First-principles data

crystal	space group	system	method	remark	result	measured
TiIrCoAl	F-43m	-	DFT (LDA)	-	near-Fermi-level density of states (DOS, window half-width ≈ 0.2 eV) 0.589 states/eV per atom; mean carrier speed at the Fermi energy 2.797 10⁵ m/s; spin polarization near the Fermi level 15.83 %; maximum local spin moment 0.739 μB	-
MnSe2	R-3m	on the lattice of MnS2	rev-vdW-DF2	-	near-Fermi-level density of states (DOS, window half-width ≈ 0.2 eV) 0.611 states/eV per atom; spin polarization near the Fermi level -33.98 %; maximum local spin moment 2.379 μB	unstrained MnSe2 (cubic, Pa-3): ordered moment = 5 μB (for Mn, 4.2 K)
Y4Co2InGa3	Cm	+3% uniaxial strain along [010], other dimensions held	DFT (r2SCAN)	-	near-Fermi-level density of states (DOS, window half-width ≈ 0.2 eV) 0.867 states/eV per atom	-
Pd$_{3}$Ge	P6$_{3}$/mmc	-	vdW-DF-cx	-	near-Fermi-level density of states (DOS, window half-width ≈ 0.2 eV) 0.347 states/eV per atom	-
Ti$_{5}$Si	R32	-	DFT (r2SCAN)	-	near-Fermi-level density of states (DOS, window half-width ≈ 0.2 eV) 0.799 states/eV per atom	-
NpSe	Fm-3m	-	PBEsol+SOC	-	near-Fermi-level density of states (DOS, window half-width ≈ 0.2 eV) 2.937 states/eV per atom; maximum local spin moment 3.205 μB; maximum magnitude of the site-projected orbital moment 3.038 μB	ordered moment = 1.3 μB (for Np)
Zr$_{3}$S$_{3}$Se$_{2}$Te	P3m1	+0.8% biaxial strain parallel to (0001)	rev-vdW-DF2	-	near-Fermi-level density of states (DOS, window half-width ≈ 0.2 eV) 0.212 states/eV per atom; energy relative to the unstrained structure 1.251 meV/atom; average in-plane normal stress (+ tensile, − compressive) 1.016 GPa	-
BaMg$_{2}$Au$_{3}$	P4/mmm	-	AM05	doubtful	near-Fermi-level density of states (DOS, window half-width ≈ 0.2 eV) 0.418 states/eV per atom	-
NiPt$_{4}$Al$_{5}$	P3m1	constrained to the NiAg$_{4}$Al$_{5}$ lattice	mBEEF	-	near-Fermi-level density of states (DOS, window half-width ≈ 0.2 eV) 0.431 states/eV per atom	-
SrMnP$_{2}$	I4/mmm	under 1.5 GPa	DFT-PBEsol	-	near-Fermi-level density of states (DOS, window half-width ≈ 0.2 eV) 0.933 states/eV per atom; maximum local spin moment 1.810 μB	-
Sr$_{2}$NiAuAl$_{4}$	Amm2	ε$_{biax}$ = -3% in the (001) plane, all other strains zero	DFT (r2SCAN)	-	near-Fermi-level density of states (DOS, window half-width ≈ 0.2 eV) 0.442 states/eV per atom; average in-plane normal stress (+ tensile, − compressive) -5.897 GPa	-
dimanganese nitride (Mn$_{2}$N)	P$\bar{3}$1m	uud spin arrangement	WC	-	near-Fermi-level density of states (DOS, window half-width ≈ 0.2 eV) 0.775 states/eV per atom; spin polarization near the Fermi level 15.13 %; maximum local spin moment 2.197 μB	Mn2N (orthorhombic, Pbcn): ordered moment = 1.6 μB (for Mn, 120 K)